Computed values

Within PET-OMAD-S (machine-learned potential), Li2ZnSnS4 in I-42m (-0.75% uniaxial strain along [100]) is found to have a ΔE vs. the undeformed cell of 0.110 meV atom⁻¹ and a uniaxial stress (tension positive) of -0.225 GPa.
Zn6S5Te in P3m1 was studied in revPBE (remark: doubtful: the gap is so narrow that the bands may be inverted), where its me* equals 0.15 m₀.
Mn2FeTe3 in R32 was studied in PET-OMat-S (machine-learned potential), where its C44 equals 30.86 GPa, its VRH Poisson's ratio equals 0.194, its longitudinal acoustic velocity (polycrystalline average) equals 3.054 km/s, its transverse wave speed cT in a polycrystalline solid equals 1.882 km/s and its ΘD (elastic) equals 222.0 K.
Within BLYP, HfNbO4 in P-4m2 (+0.75% uniaxial strain along [100]) is found to have a density of states within about 0.2 eV of the Fermi energy of 0.685 states/eV per atom, a ΔE vs. the undeformed cell of 0.450 meV atom⁻¹ and a uniaxial stress (tension positive) of 1.676 GPa.
Ga2AlSbAs2 in Cm (+2% biaxial strain in the (001) plane, other dimensions held) was studied in DFT (PBEsol), where its calculated min. direct gap equals 0.334 eV.
LaLuO3 in R-3c was studied in DFT-LDA, where its calculated energy band gap equals 3.8 eV. When LaLuO3 (perovskite, Pnma) is measured, the optical gap is 5.6 eV.
Within DFT (PBEsol), CoAgAl2 in P4/mmm is found to have an average volume per atom of 14 Å³/atom.
Ag3SbO3 in R3c was studied in MACE-MPA-0 (machine-learned potential), where its average volume per atom equals 15 Å³/atom.
Cu4Cl3Br in P4/mmm was studied in DFT (PBEsol), where its average volume per atom equals 16 Å³/atom.
Hf2TiGeSi4 in Pm (+2.4% uniaxial strain along [010]) was studied in DFT (PBE), where its calculated energy band gap equals 0.0 eV.
Within optB88-vdW, SrSnBr4 in P4/nmm (at 1 GPa) is found to have a me* of 0.50 m₀.
delafossite CuRhO2 in R-3m (+3.6% biaxial strain in the (0001) plane) was studied in GW (G0W0@PBE), where its calculated min. direct gap equals 1.775 eV.
Within DFT (PBE), Au2SrSnO4 in P-3m1 (remark: doubtful: the average over energy may be far from the value at the Fermi level itself, and can even change the other way) is found to have a density of states within about 0.2 eV of the Fermi energy of 0.691 states/eV per atom.
Ag2S in P2_12_12_1 was studied in MACE-MPA-0+D3(BJ) (machine-learned potential), where its average volume per atom equals 18 Å³/atom. Measurements on Ag2S (P21/c) find a volume of 18.95 Å³/atom (diffraction).
Within optB88-vdW, Ba2ZrHfO6 in Fm-3m (remark: doubtful: it includes the strain energy of another functional's geometry) is found to have an enthalpy of formation of -3.8 eV per atom.
rhombohedral perovskite KNbO3 (-2.4% uniaxial strain along [11-20], other dimensions held) was studied in PET-OMAD-S (machine-learned potential), where its ΔE vs. the undeformed cell equals 5.466 meV atom⁻¹ and its uniaxial stress (tension positive) equals -5.907 GPa.
FePtPdNi in Pmmm (+1.5% biaxial strain in the (010) plane) was studied in DFT (PBEsol), where its d_max from Fe to its first coordination shell equals 2.682 Å and its strain along the (010) plane normal equals -1.728 %.
Within DFT (PBEsol), Cd2Zn3S5 in R3m (-2% biaxial strain in the (11-20) plane) is found to have an average volume per atom of 21 Å³/atom.
ZrTa2WC4 in Cmmm (+3% biaxial strain in the (010) plane) was studied in PET-OMat-S (machine-learned potential), where its ΔE vs. the undeformed cell equals 41.02 meV atom⁻¹ and its average in-plane stress (σxx + σyy)/2 (tensile > 0) equals 17.92 GPa.
Within DFT-LDA, rhombohedral LaFeO3 in R-3c (no spin) (remark: doubtful: it includes the strain energy of another functional's geometry) is found to have a total energy with respect to the ferromagnetically initialised solution of 158.4 meV per Fe atom.
Within DFT (PBEsol), tiemannite (HgSe) (+4.5% biaxial strain in the (001) plane, other dimensions held) is found to have a mean NN distance of 2.736 Å, a shortest Hg nearest-neighbour distance of 2.736 Å and a d_max from Hg to its first coordination shell of 2.736 Å.
Within LAK, In2AlNSb2 in I-4m2 (-2% biaxial strain in the (001) plane) is found to have a density of states within about 0.2 eV of the Fermi energy of 0.229 states/eV per atom and an average in-plane stress (σxx + σyy)/2 (tensile > 0) of -1.643 GPa.
RhAl in P3m1 was studied in DFT (r2SCAN) (remark: doubtful: it includes the strain energy of another functional's geometry), where its enthalpy of formation equals -0.4 eV per atom. In experiments on RhAl (Pm-3m), the formation enthalpy is -212.7 kJ/mol, or -1.102 eV/atom (powder, direct synthesis calorimetry).
Within DFT (PBEsol), MnFeCo in P3m1 (+2.4% uniaxial strain along [11-20]) (remark: doubtful) is found to have a magnetic moment per atom of 0.1 μ_B/atom.
Within DFT (PBEsol), TaNbN2 in P-6 (+1.5% biaxial strain in the (0001) plane) is found to have a ΔE vs. the undeformed cell of 9.860 meV atom⁻¹ and an average in-plane stress (σxx + σyy)/2 (tensile > 0) of 9.691 GPa.
Within DFT-LDA, CsBa2PBr2 in P-6m2 (remark: doubtful) is found to have a harmonic mean of the directional hole effective masses of 2.250 m₀.
SrTiO2 in R3m (on the lattice of SrZrO2) was studied in TPSS (remark: doubtful: the gap is so narrow that the bands may be crossed or inverted), where its calculated energy band gap equals 0.0 eV.
cubic perovskite RbPbCl3 in Pm-3m (at 0.5 GPa) was studied in DFT (r2SCAN), where its a equals 5.611 Å, its crystal density equals 3.750 g/cm3, its mean NN distance equals 3.038 Å, its shortest Cl nearest-neighbour distance equals 2.806 Å, its d_max from Cl to its first coordination shell equals 2.806 Å and its volume change equals -1.919 %.
Within DFT (r2SCAN), MgTiS3 in Cm is found to have an enthalpy of formation of -1.5 eV per atom.
CoNiGe2 in Pmc2_1 (-1% biaxial strain in the (100) plane) was studied in DFT (PBE), where its d_max from Ni to its first coordination shell equals 2.892 Å and its strain along the (100) plane normal equals 1.417 %.
Ti3SiO8 in C2/m was studied in DFT (PBEsol), where its harmonic mean of the directional hole effective masses equals 2.168 m₀.
Within DFT (r2SCAN), BaWO4 in I4_1/a (at 6 GPa) is found to have a me* of 1.69 m₀.